InAlSe₃ (P6₁) / r²SCAN+rVV10 / K_0: 33 GPa
WRu₄Ga₃ (Im3̄m) / r2SCAN / enthalpy of formation: -0.30 eV/atom
LiV₄O₁₀ (P1) / r²SCAN+U / shear modulus μ: 20 GPa / Young's modulus: 48 GPa
NaGe₂N₃ (Cmc2₁) / Boltzmann equation in the hybrid HSE06 / off-diagonal share of the phonon thermal conductivity at 300 K calculated with HSE06: 0.90 % / anisotropy factor κ_lat(max)/κ_lat(min) at T = 300 K from the BTE with the HSE06 hybrid functional: 1.27 / lattice contribution to the thermal conductivity at 300 K, minimized over direction (Boltzmann equation, HSE06 hybrid functional): 26.87 W/(m·K) / mean fractional phonon linewidth ⟨Γ/ω⟩ at T = 300 K from HSE06: 0.7 % / average lattice thermal conductivity at 300 K from the Boltzmann transport equation (HSE06): 31.51 W/(m·K)
ZnSb₂F₈ (C2/m) / HSE06 with spin-orbit coupling where it matters, at 300 K / m*_DOS,e (HSE06): 2.70 m_e
Ta₂W₅ (R3̄m) / r²SCAN, from the optical spectrum / free-carrier plasma energy: 6.24 eV
LaCuSb₂ (P4/nmm) / anisotropic Eliashberg theory in PBEsol / superconducting transition temperature from anisotropic Eliashberg theory: 0.6 K; vs experiment: superconducting temperature = 1 K (by resistivity, magnetisation and heat capacity, on a single crystal)
orthorhombic CaTiO₃, temperature: 300 / r2SCAN / c-axis lattice thermal conductivity at 300 K from the Boltzmann transport equation with r2SCAN: 3.20 W/(m·K); vs experiment: thermal conductivity = 0.0439 W/(cm K) (335.2 K)
Hf3Zr5N8 (P-3m1) / r²SCAN, Reuss's bound at 300 K / B_R (300 K, r2SCAN): 252.7 GPa
BaCuGa (P2₁3) / r2SCAN / ρ_el-ph (T = 300 K, lowest-resistivity direction): 70.90 μΩ-cm
Ni₂InO₄ (Fd3̄m) / r2SCAN / largest atom-resolved magnetic moment: 1.32 Bohr magnetons / μ_0M: 0.46 T / absolute DOS spin polarization at E_F: 100 % / E(lowest non-FM order) − E(FM): 10 meV per magnetic atom
MgNiAl₃ (P2₁/m) / G0W0 from r²SCAN / G0W0 quasiparticle lifetime of electrons 2 eV above the Fermi level: 11.6 fs / inelastic mean free path of electrons at 2 eV from one-shot GW: 9.1 nm / inelastic mean free path of electrons at 5 eV from one-shot GW: 2.19 nm / inelastic lifetime τ of 2 eV holes in the G0W0 approximation: 9.6 fs / hot-hole inelastic mean free path λ_h at 2 eV from one-shot GW: 1.8 nm